First-principles data

- Ga₂AsBi [P3m1, #156]: LDA (remark: doubtful) arithmetic mean of the Voigt and Reuss shear moduli 20.90 GPa, isotropic Young's modulus in the Voigt–Reuss–Hill (VRH) scheme 55.58 GPa, second-order elastic constant C11 80.51 GPa, second-order elastic constant C12 54.09 GPa, second-order elastic constant C13 25.29 GPa, second-order elastic constant C33 119.3 GPa
- hafnium zirconium silicide (HfZrSi₂) [Pmc2₁, #26], (010)-oriented surface, 15.7 Å thick: PBEsol specific surface energy 2.54 J/m2
- gold, (311)-oriented surface, 6.2 Å thick: PET-OMat-S (machine-learned potential) specific surface energy 0.79 J/m2 [experiment: Au (fcc, Fm-3m): mean surface energy 1.4 J/m² (solid surface tension)]
- titanium iridium oxide (TiIrO₄) [Cmmm, #65], (010)-oriented surface, 12.9 Å thick: PBEsol density of states within about 0.2 eV of the Fermi energy 0.482 states/eV per atom
- tin germanide (SnGe) [P6₃mc, #186], Al(Sn) center, on 1 of 18 sublattice sites: MACE-MPA-0 (machine-learned potential) energy of substitution 0.11 eV
- CuP2 [P21/c], (001) surface, 13.7 Å film: PET-OMAD-S (machine-learned potential) specific surface energy 1.33 J/m2
- Cu3Au-type Pt₃Ni, (111)-oriented surface, 9.0 Å thick: SevenNet-0 (machine-learned potential) (remark: not the ground state) specific surface energy 1.57 J/m2
- wurtzite CdS [P63mc]: PBEsol+D3 volume per atom 24.2 Å³/atom [experiment: volume 25.12 Å³/atom (diffraction)]
- γ-indium(III) selenide, Va(Se)× center (site 1 of 3), supercell size: 30 atoms, chemical potential limit: Se-rich: PET-MAD-S 1.6 (machine-learned potential) E_form 1.83 eV
- cesium rubidium lutetium selenide (CsRbLu₂Se₄) [C2/m, #12], (010)-oriented surface, 8.4 Å thick: PBE IP 4.31 eV
- byströmite (magnesium antimonate): r²SCAN volume per atom 11.2 Å³/atom [experiment: volume 10.97 Å³/atom (diffraction)]
- Ni [Fm-3m]: WC total magnetic moment per atom 0.64 Bohr magnetons per atom [experiment: saturation moment per atom 0.6 μB (bulk value)]